DFT results

Experiment gives PbCuAsS3 (Pmn21) a band gap of 1.31 eV (orthorhombic). When seligmannite (PbCuAsS3) is calculated with B3LYP, the calculated largest gap near EF is 2.095 eV and the calculated E_gap (HOMO-LUMO) is 2.095 eV. We ran r2SCAN on a cadmium substitutional on indium (next to 2 As and 2 Sb) in Al3In3As4Sb2 in P2 (substitution level 1/6) (remark: doubtful) and found that its ΔE_sub is 0.71 eV. We ran r2SCAN on a (110)-oriented CsO surface in Cmce (8.0 Å thick layer) and found that its E_vac − E_VBM is 2.02 eV. When a (001)-oriented Sn2Co4ScGe4 surface in I-42m (4.1 Å thick layer) is calculated with r2SCAN, the nearest-neighbor distance averaged over all atoms is 2.452 Å, the slab thickness between the outermost nuclei is 3.624 Å and the minimum atomic pair distance r_min is 2.372 Å. Experiment gives CeTe2 (P4/nmm) an ordered moment of 0.98 μB (for Ce, neutron powder diffraction). We ran HSE06 on CeTe2 in P4/nmm and found that its highest spin moment of any atom is 1.023 μ_B. When CdK2GeSe4 in I-4 is calculated with HSE06, the cell parameter a is 7.543 Å, the lattice constant c is 8.816 Å, the mass per unit volume is 3.834 g/cm³, the nearest-neighbor distance averaged over all atoms is 2.653 Å and the minimum atomic pair distance r_min is 2.364 Å. Experimentally, InP (F-43m) has a formation enthalpy of -22 kcal/mol. When InP in P42/mnm is calculated with OFR2 (remark: doubtful: it includes the strain energy of another functional's geometry), the ΔHf is -0.24 eV per atom. We ran PBEsol on a (010)-oriented Ga2Zn2Ag7 surface in Imm2 (11.7 Å thick layer) and found that its N(E) within ~0.2 eV of EF is 0.288 states/eV per atom. We ran PET-OMat-S (machine-learned potential) on a (001)-oriented CuNi2 surface in I41/amd (10.5 Å thick layer) and found that its γ_surf is 2.05 J m-2. When a neutral sulfur vacancy defect (6-fold site) in ZrBa6S8 in Fm-3m (cell size N_atoms = 30) is calculated with MS1, the calculated E_gap (HOMO-LUMO) is 0.000 eV. When Ti3Au4Al in I4/mmm is calculated with PET-OMat-S (machine-learned potential) (remark: without LO-TO splitting), the maximum zone-center phonon frequency (no LO-TO splitting) is 251 cm-1. When the (010) surface of Sr2Zn3O5 in Immm (4.2 Å film) is calculated with MACE-MPA-0 (machine-learned potential), the γ_surf is 0.68 J m-2.